BeSO4 (space group I-4), +1.2% biaxial strain in the (001) plane | GGA-PBEsol | volume: 12.0 Å³ per atom [experiment: unstrained BeSO4 (I-4): volume = 11.59 Å³/atom (diffraction)]
antifluorite lithium sulphide, (110) in-plane biaxial strain of -1.5% | PET-MAD-S 1.6 (machine-learned potential) | volume: 15.0 Å³ per atom [experiment: unstrained Li2S (Fm-3m): volume = 15.62 Å³/atom (diffraction)]
zinc-blende ZnS | GGA-PBE | volume: 20.2 Å³ per atom [experiment: volume = 20.51 Å³/atom (diffraction)]
anatase TiO2 (space group I41/amd) | GGA-PBEsol | volume: 11.3 Å³ per atom [experiment: volume = 11.35 Å³/atom (298 K, diffraction)]
Cd1 F6 Sn1 (space group R-3, no. 148) | PET-OMAD-S (machine-learned potential) | volume: 15.6 Å³ per atom [experiment: volume = 15.06 Å³/atom (diffraction)]
cuprite (dicopper oxide), (001) in-plane biaxial strain of -0.5% | rev-vdW-DF2 | volume: 13.2 Å³ per atom [experiment: unstrained Cu2O (Pn-3m): volume = 12.97 Å³/atom (diffraction)]
SnSi3 (space group P-4m2), -0.75% biaxial strain in the (001) plane | optB88-vdW | volume: 24.3 Å³ per atom
cubic Laves phase HfW2 | r²SCAN | volume: 18.2 Å³ per atom [experiment: volume = 18.23 Å³/atom (diffraction)]
brucite MgH2O2, pressurized to 3 GPa | r2SCAN+D4 | volume: 7.4 Å³ per atom [experiment: MgH2O2 (P-3m1) at ambient pressure: volume = 8.20 Å³/atom (diffraction)]
B2 TaMo | GGA-PBE | volume: 16.9 Å³ per atom
w-boron nitride (space group P63mc, no. 186), (10-10) in-plane biaxial strain of -3.6% | r²SCAN | volume: 5.5 Å³ per atom [experiment: unstrained BN (F-43m): volume = 5.91 Å³/atom (diffraction)]
Be1 Hg1 S2 (space group P-4m2, no. 115) | GGA-PBE | volume: 19.9 Å³ per atom
Cd1 Se2 Zn1 (space group P-4m2, no. 115), pressurized to 6 GPa | GGA-PBEsol | volume: 23.1 Å³ per atom
blue gold (AuIn2), uniaxial strain ∥ [001]: +0.5% | SevenNet-0 (machine-learned potential) | volume: 25.0 Å³ per atom [experiment: unstrained AuIn2 (Fm-3m): volume = 22.91 Å³/atom (diffraction)]
Ag1 Au1 In1 (space group F-43m, no. 216) | r²SCAN | volume: 22.2 Å³ per atom
4H hexagonal elemental silver | PET-OMat-S (machine-learned potential) | volume: 17.8 Å³ per atom [experiment: volume = 18.04 Å³/atom (diffraction)]
rock-salt CaO (space group Fm-3m), at 5 GPa | GGA-PBEsol | volume: 13.0 Å³ per atom [experiment: CaO (Fm-3m) at ambient pressure: volume = 13.91 Å³/atom (diffraction)]
zinc-blende GaAs (space group F-43m), -1% biaxial strain in the (001) plane | GFN1-xTB (tight binding) | volume: 23.8 Å³ per atom [experiment: unstrained GaAs (F-43m): volume = 22.59 Å³/atom (diffraction)]
NaNO2 (sodium nitrite) (space group Imm2, no. 44) | GGA-PBEsol | volume: 13.3 Å³ per atom [experiment: volume = 13.00 Å³/atom (30 K, diffraction)]
shandite-type Rh3Sn2S2 | MACE-MPA-0 (machine-learned potential) | volume: 17.8 Å³ per atom
sphalerite-type cadmium telluride, (001) in-plane biaxial strain of +1% | GGA-PBEsol | volume: 34.4 Å³ per atom [experiment: unstrained CdTe (F-43m): volume = 34.01 Å³/atom (diffraction)]
rock-salt NaCl (space group Fm-3m, no. 225), (001) in-plane biaxial strain of +0.75% | optB88-vdW | volume: 22.1 Å³ per atom [experiment: unstrained NaCl (Fm-3m): volume = 21.99 Å³/atom (293 K, diffraction)]
LiBaF3 (space group Pm-3m) | LDA | volume: 11.9 Å³ per atom
rock-salt PbSe (space group Fm-3m), +3.6% uniaxial strain along [001] | r²SCAN | volume: 30.2 Å³ per atom [experiment: unstrained PbSe (Fm-3m): volume = 28.45 Å³/atom (120 K, diffraction)]